Computed values

Formula & Space group & Case & measured & Functional & Remark & Result \\
\hline
ordered Cd$_{0.6}$Hg$_{0.4}$S & No. 160 & ε_[0001] = -3%, uniaxial & - & r2SCAN+D3(BJ) & - & strain-induced change in total energy 4.360 meV/atom; uniaxial tensile stress (negative in compression) -1.786 GPa \\
LaKS$_2$ & No. 166 & ε_[1$\bar{1}$00] = +3%, uniaxial & - & DFT-PBEsol & - & theoretical direct gap E$_g$,dir 2.766 eV \\
Al$_2$Ga$_3$PAs$_4$ & No. 160 & - & - & DFT-PBEsol & without LO-TO splitting & highest optical phonon frequency at Γ 377 cm^-1 \\
ZrAuCl6 & P-1 & - & - & r2SCAN+D3(BJ) & - & ρ 4.138 g/cm^3; average nearest-neighbor distance 2.422 angstrom; lattice parameter a 5.995 angstrom; cell parameter along the b axis 6.446 angstrom; c-axis lattice parameter 6.616 angstrom; mean first-shell distance at the Cl site 2.464 angstrom \\
ordered Cd$_{0.8}$Mg$_{0.2}$Te & No. 119 & - & - & DD-RSH-CAM & - & theoretical direct gap E$_g$,dir 2.116 eV \\
CdSbP & No. 5 & - & - & DFT-PBEsol & without LO-TO splitting & highest optical phonon frequency at Γ 417 cm^-1 \\
CaPtIn5 & P4/mmm & - & - & hybrid DFT (HSE06) & - & theoretical band gap E$_g$ 0.00 eV \\
InAl$_2$Rh & No. 119 & - & - & HISS & - & atomic volume 15.8 Å^3/atom \\
ThCa$_2$S$_4$ & No. 65 & ε_[001] = -4.5%, uniaxial & - & r2SCAN+D3(BJ)-ATM & - & lowest Γ-point phonon frequency excluding acoustic modes (imaginary reported as negative) 63.51 cm^-1; average electronic part of the relative permittivity 4.620; directionally averaged long-wavelength refractive index 2.150 \\
TlAgRb$_2$I$_4$ & No. 10 & - & - & DFT (LDA) & - & theoretical band gap E$_g$ 2.18 eV \\
Mo2MnVPt4 & Cmmm & - & - & r2SCAN+rVV10 & doubtful & theoretical band gap E$_g$ 0.00 eV \\
chalcopyrite MgSiAs$_2$ & - & biaxially strained by +3% in the (001) plane & unstrained MgSiAs2 (I-42d): band gap 1.83 eV & DFT-PBEsol & - & theoretical band gap E$_g$ 0.83 eV \\
LaYPt2 & Amm2 & - & - & MS-B86bl & - & ΔE$_f$ -1.18 eV atom⁻¹ \\
Sr2CoAuP & P4/mmm & - & - & r2SCAN-L & - & atomic volume 27.4 Å^3/atom \\
tetragonal InTe & No. 140 & - & band gap 0.22 eV (polycrystal, optical absorption) & DFT-PBEsol & - & theoretical band gap E$_g$ 0.00 eV \\
Al$_3$AuRu$_2$ & No. 65 & - & - & r2SCAN+SOC & - & near-Fermi-level density of states (DOS, window half-width ≈ 0.2 eV) 0.179 states/eV per atom \\